Computed values

Si5CSn4 in R3m, +1% biaxial strain in the (11-20) plane by GFN1-xTB (tight binding) → volume 23.1 Å^3/atom
Ca1 Fe1 O6 Sb2 in R3 by HSE06 (remark: doubtful: the cell isn't fully relaxed) → volume 13.8 Å^3/atom
Bi3 O2 Se3 in I4/mmm, at a pressure of 2 GPa by SevenNet-0+D3(BJ) (machine-learned potential) → volume 21.8 Å^3/atom
Hf1 In1 Pd2 in P4/mmm by HSEsol → volume 17.6 Å^3/atom
ordered ZrSi$_{0.5}$Ge$_{0.5}$ in Fm-3m, at a pressure of 12 GPa by optB88-vdW → volume 17.4 Å^3/atom
1T-TaSe2 in P-3m1 by LDA → volume 20.3 Å^3/atom; vs experimental value: TaSe2 (P63/mmc): volume = 21.58 Å³/atom (diffraction)
As2 Ga2 In1 Sb1 in P3m1 by r2SCAN → volume 26.7 Å^3/atom
Ti3S4Te2 in P-3m1 by rev-vdW-DF2 → volume 21.4 Å^3/atom
ordered Hf$_{0.5}$Zr$_{0.5}$C in P3m1 by MACE-MPA-0 (machine-learned potential) → volume 12.9 Å^3/atom
Hf1 S3 Se5 Sn3 in P3m1, (0001) biaxial strain, ε = +1% by r2SCAN+rVV10 → volume 25.2 Å^3/atom
C2 Ga2 Mn1 V3 in P-6m2 by r2SCAN → volume 11.8 Å^3/atom
Co1 Si1 Zr1 in Pnma by optPBE-vdW → volume 15.0 Å^3/atom
As1 Ca1 Cu1 La1 P1 in Cm by PET-OMAD-S (machine-learned potential) → volume 24.1 Å^3/atom
Ag3 F1 O4 S1 in P-43m, (001) biaxial strain, ε = -1.2% by r2SCAN → volume 13.7 Å^3/atom
Co1 In1 Mg1 Pt1 in P4/mmm by PBEsol → volume 15.1 Å^3/atom
Mo, -2.4% uniaxial strain parallel to [001] by AM05 → volume 15.1 Å^3/atom; vs experimental value: unstrained Mo (Im-3m): volume = 15.57 Å³/atom (diffraction)